Fe3NiPbSb12 [R-3] by r²SCAN -> maximum atomic magnetic moment μ_max 1.65 μB, magnetisation μ0M 0.00 T, Fermi-level spin polarization magnitude 0.00 %, energy of the lowest non-ferromagnetic order relative to the ferromagnetic state -46 meV per magnetic atom
AcCrO₃ [Pm3̄m] by r²SCAN -> maximum atomic magnetic moment μ_max 2.32 μB, magnetisation μ0M 0.00 T, energy of the lowest non-ferromagnetic order relative to the ferromagnetic state -134.6 meV per magnetic atom
MnTe2O5 [Pbcn] by r2SCAN+U -> maximum atomic magnetic moment μ_max 4.25 μB, magnetisation μ0M 0.00 T, energy of the lowest non-ferromagnetic order relative to the ferromagnetic state -2 meV per magnetic atom
GdScWO₆ [Pna2₁] by r²SCAN (remark: the magnetic order is undecided) -> maximum atomic magnetic moment μ_max 6.87 μB, magnetisation μ0M 0.00 T, energy of the lowest non-ferromagnetic order relative to the ferromagnetic state 0.0 meV per magnetic atom
MnVO4 [C2/m] by r2SCAN+U -> maximum atomic magnetic moment μ_max 3.29 μB, magnetisation μ0M 0.00 T, energy of the lowest non-ferromagnetic order relative to the ferromagnetic state -3 meV per magnetic atom
NaLaCo₄P₄ [P4/mmm] by r²SCAN (remark: the magnetic order is undecided) -> maximum atomic magnetic moment μ_max 0.58 μB, magnetisation μ0M 0.19 T, Fermi-level spin polarization magnitude 14 %, energy of the lowest non-ferromagnetic order relative to the ferromagnetic state 0.0 meV per magnetic atom
LaMnTe₄ [P4/nmm] by r2SCAN+rVV10 -> maximum atomic magnetic moment μ_max 4.22 μB, magnetisation μ0M 0.00 T, Fermi-level spin polarization magnitude 0.00 %, energy of the lowest non-ferromagnetic order relative to the ferromagnetic state -358 meV per magnetic atom
KFeS₂ [C2/c] by r²SCAN -> maximum atomic magnetic moment μ_max 3.24 μB, magnetisation μ0M 0.00 T; vs lab value: ordered moment 2.43 μB (for Fe, moment 13 deg from chain axis)
RbMn₄O₈ [P2/m] by r²SCAN (remark: the magnetic order is undecided) -> maximum atomic magnetic moment μ_max 3.16 μB, magnetisation μ0M 0.08 T, energy of the lowest non-ferromagnetic order relative to the ferromagnetic state -24 meV per magnetic atom
BiCrO₃ [P1̄] by r2SCAN+U -> maximum atomic magnetic moment μ_max 2.40 μB, magnetisation μ0M 0.00 T, energy of the lowest non-ferromagnetic order relative to the ferromagnetic state -30 meV per magnetic atom; vs lab value: BiCrO3 (C2/c): saturation moment per atom 0.01 μB (in a saturating field, approximate weak net moment of antiferromagnet, below 120 K); BiCrO3 (C2/c): ordered moment 2.55 μB (for Cr, by neutron diffraction)
MgBeMn₂Ga₄Mo₃O₁₆ [P6₃mc] by HSE06 -> maximum atomic magnetic moment μ_max 4.24 μB, magnetisation μ0M 0.00 T, energy of the lowest non-ferromagnetic order relative to the ferromagnetic state -21 meV per magnetic atom
BaLa2MnSe5 [I4/mcm] by r²SCAN -> maximum atomic magnetic moment μ_max 4.11 μB, magnetisation μ0M 0.00 T, energy of the lowest non-ferromagnetic order relative to the ferromagnetic state -20 meV per magnetic atom
CoTiTa₂O₈ [C2/m] by r2SCAN+U -> maximum atomic magnetic moment μ_max 2.62 μB, magnetisation μ0M 0.00 T, energy of the lowest non-ferromagnetic order relative to the ferromagnetic state -4 meV per magnetic atom
Co₃Sn₄Ge₃ [Im3̄m] by r²SCAN (remark: the magnetic order is undecided) -> maximum atomic magnetic moment μ_max 0.26 μB, magnetisation μ0M 0.00 T, Fermi-level spin polarization magnitude 0.00 %, energy of the lowest non-ferromagnetic order relative to the ferromagnetic state 0.0 meV per magnetic atom
YTiRuO6 [C2/m] by r²SCAN -> maximum atomic magnetic moment μ_max 1.54 μB, magnetisation μ0M 0.00 T, energy of the lowest non-ferromagnetic order relative to the ferromagnetic state -31 meV per magnetic atom
MnOs₃ [P6₃/mmc] by r²SCAN -> maximum atomic magnetic moment μ_max 2.61 μB, magnetisation μ0M 0.24 T, Fermi-level spin polarization magnitude 41 %, energy of the lowest non-ferromagnetic order relative to the ferromagnetic state 28 meV per magnetic atom
Cu₃Hf₂Nb₂O₁₂ [Pn3̄] by r2SCAN+U -> maximum atomic magnetic moment μ_max 0.70 μB, magnetisation μ0M 0.00 T, energy of the lowest non-ferromagnetic order relative to the ferromagnetic state -4 meV per magnetic atom
La2Bi2Ti2O3 [I4/mmm] by r²SCAN -> maximum atomic magnetic moment μ_max 0.55 μB, magnetisation μ0M 0.00 T, Fermi-level spin polarization magnitude 0.00 %, energy of the lowest non-ferromagnetic order relative to the ferromagnetic state -37 meV per magnetic atom
Mn₃TaO₈ [P1] by HSE06 (remark: the magnetic order is undecided) -> maximum atomic magnetic moment μ_max 3.28 μB, magnetisation μ0M 0.20 T, energy of the lowest non-ferromagnetic order relative to the ferromagnetic state -11.7 meV per magnetic atom
TiRuO₄ [P2₁/c] by r²SCAN -> maximum atomic magnetic moment μ_max 0.92 μB, magnetisation μ0M 0.00 T, energy of the lowest non-ferromagnetic order relative to the ferromagnetic state -110 meV per magnetic atom
TiGeVO₆ [Pna2₁] by r2SCAN+U (remark: the magnetic order is undecided) -> maximum atomic magnetic moment μ_max 0.77 μB, magnetisation μ0M 0.13 T, energy of the lowest non-ferromagnetic order relative to the ferromagnetic state 0.0 meV per magnetic atom
perovskite CdVO3 [Pnma] by r2SCAN+U -> maximum atomic magnetic moment μ_max 0.79 μB, magnetisation μ0M 0.00 T, energy of the lowest non-ferromagnetic order relative to the ferromagnetic state -19 meV per magnetic atom
CsCl-type VMn by r²SCAN -> maximum atomic magnetic moment μ_max 2.62 μB, magnetisation μ0M 0.09 T, Fermi-level spin polarization magnitude 6 %
CuScO₃ [R3c] by r2SCAN+U -> maximum atomic magnetic moment μ_max 0.89 μB, magnetisation μ0M 0.00 T, energy of the lowest non-ferromagnetic order relative to the ferromagnetic state -146 meV per magnetic atom
MnCo2Al3 [P4/mmm] by r²SCAN -> maximum atomic magnetic moment μ_max 2.78 μB, magnetisation μ0M 0.00 T, Fermi-level spin polarization magnitude 0.00 %, energy of the lowest non-ferromagnetic order relative to the ferromagnetic state -17 meV per magnetic atom
BiO₂F [P4/mmm] by r²SCAN (remark: the magnetic order is undecided) -> maximum atomic magnetic moment μ_max 0.13 μB, magnetisation μ0M 0.04 T, Fermi-level spin polarization magnitude 65 %
CsBaSr2 [Fm-3m] by r2SCAN+rVV10 -> maximum atomic magnetic moment μ_max 0.16 μB, magnetisation μ0M 0.00 T, Fermi-level spin polarization magnitude 0.00 %, energy of the lowest non-ferromagnetic order relative to the ferromagnetic state -17 meV per magnetic atom
FeWO₃N [P1̄] by r2SCAN+U -> maximum atomic magnetic moment μ_max 3.95 μB, magnetisation μ0M 0.00 T, energy of the lowest non-ferromagnetic order relative to the ferromagnetic state -32 meV per magnetic atom
Ni3MnO7 [P-1] by r²SCAN (remark: the magnetic order is undecided) -> maximum atomic magnetic moment μ_max 2.24 μB, magnetisation μ0M 0.12 T, Fermi-level spin polarization magnitude 92 %, energy of the lowest non-ferromagnetic order relative to the ferromagnetic state -7 meV per magnetic atom
VO(SO₄) [P2₁/c] by r²SCAN -> maximum atomic magnetic moment μ_max 0.71 μB, magnetisation μ0M 0.15 T, energy of the lowest non-ferromagnetic order relative to the ferromagnetic state 1 meV per magnetic atom
Ti₅O₈ [Cm] by r²SCAN (remark: the magnetic order is undecided) -> maximum atomic magnetic moment μ_max 0.23 μB, magnetisation μ0M 0.03 T, Fermi-level spin polarization magnitude 31 %, energy of the lowest non-ferromagnetic order relative to the ferromagnetic state -0.4 meV per magnetic atom
CrTi₂V₂O₈ [P1] by r2SCAN+U -> maximum atomic magnetic moment μ_max 2.42 μB, magnetisation μ0M 0.00 T, energy of the lowest non-ferromagnetic order relative to the ferromagnetic state -17 meV per magnetic atom